Calculated properties

At the DFT-PBEsol level, cubic Ga₃AlN₄ (space group P4̄3m, cubic) (-2% biaxial strain parallel to (001)) shows a density of 5.553 g cm⁻³, an average nearest-neighbor distance of 1.903 Å, a shortest center-to-vertex distance in the Ga coordination polyhedron of 1.935 Å, a maximum first-shell bond length around gallium of 1.936 Å and a strain component in the direction normal to (001) of 2.114 %.
At the PET-OMAD-S (machine-learned potential) level, tetragonal TiCoCu₂ (space group P4mm, tetragonal) (under an applied pressure of 3 GPa) shows an average volume per atom of 12 Å³/atom.
According to PBEsol+D3(BJ), cinnabar (mercury(II) sulfide) has an average volume per atom of 22 Å³/atom. When HgS (P3221) is measured, the volume is 23.55 Å³/atom (diffraction).
According to DFT-PBE, orthorhombic LuTiCo₁₁ (space group Imm2, orthorhombic) has an E_form of -0.1 eV per atom.
At the PET-OMAD-S+D3(BJ) (machine-learned potential) level, tetragonal InAlP₂ (space group P4̄m2, tetragonal) (uniaxially strained by -1% along [110]) shows a lowest q = 0 optical phonon frequency ν_opt (minus sign if imaginary) of 82.96 cm^-1.
At the DFT-PBEsol level, rhombohedral Ga₇N₄P₃ (space group R3m, rhombohedral) (uniaxially strained by +1% along [0001]) shows a strain energy Es of 1.000 meV atom⁻¹ and a σ (uniaxial, tension positive) of 2.190 GPa.
At the DFT (LDA) level, alpha-titanium (space group P6₃/mmc, hexagonal) (under uniaxial strain of +1.5% in the [11̄00] direction, other dimensions fixed) shows an electronic DOS in a window of about ±0.2 eV centered on the Fermi energy of 1.073 states/eV per atom, a strain energy Es of 1.971 meV atom⁻¹ and a σ (uniaxial, tension positive) of 2.495 GPa.
According to PW91, rhombohedral VWCP (space group R3m, rhombohedral) has an electronic DOS in a window of about ±0.2 eV centered on the Fermi energy of 0.523 states/eV per atom and a Fermi-surface average of vF of 3.438 10⁵ m/s.